First-principles data

formula & space group & case & theory & volume [A^3/atom] & lab value \\
\hline
Ge2 O6 Sc1 Ta1 & Fm-3m & under an applied pressure of 1.5 GPa & DFT (r2SCAN) & 12.8 & - \\
Cl2 F4 K2 Re1 & P4/mmm & under an applied pressure of 3 GPa & SevenNet-l3i5 (machine-learned potential) & 19.0 & - \\
C1 Ge1 & I-4m2 & - & PET-OMat-S (machine-learned potential) & 12.5 & - \\
ordered ZnS0.5Se0.5 & P-4m2 & biaxially strained by +1.5% in the (100) plane & Stillinger-Weber (force field) & 21.8 & - \\
Mo2SSe3 & P3m1 & - & rev-vdW-DF2 & 20.1 & - \\
Sb & P4/mmm & - & SevenNet-l3i5 (machine-learned potential) & 30.0 & Sb (R-3m): volume 29.96 Å³/atom (4 K, diffraction) \\
Li1 Nb1 O3 & R3 & R3 site ordering, fraction of unlike pairs = 71% & SevenNet-0 (machine-learned potential) & 12.8 & Li1 Nb1 O3 (R3c): volume 10.63 Å³/atom (293 K, diffraction) \\
Pb1 Pt6 Sb1 & P4/mmm & -1.5% uniaxial strain parallel to [110] & PET-OMat-S (machine-learned potential) & 17.3 & - \\
Cu1 Ga2 & P4/mmm & - & PET-OMat-S (machine-learned potential) & 17.0 & volume 15.59 Å³/atom (diffraction) \\
O4 Si1 Ti1 & F-43m & under an applied pressure of 3 GPa & CHGNet 0.3.0 (machine-learned potential) & 20.3 & - \\
Ge2 Se1 Sn4 Te5 & P3m1 & - & DFT-PBE & 30.5 & - \\
Sc3InN4 & Cmmm & - & DFT (r2SCAN) & 11.8 & - \\
Mg3Zn2O5 & R-3m & - & rigid-ion Morse (force field) & 9.3 & - \\
C3 Ge2 Si3 Sn2 & P3m1 & biaxially strained by +1.5% in the (0001) plane & rev-vdW-DF2 & 17.1 & - \\
ordered InP0.5As0.5 & P-4m2 & under an applied pressure of 1 GPa & DFT-PBEsol & 26.9 & - \\
ordered Hf0.5Zr0.5NbO4 & P2/m & +1.6% uniaxial strain parallel to [001] & DFT-PBE & 10.8 & - \\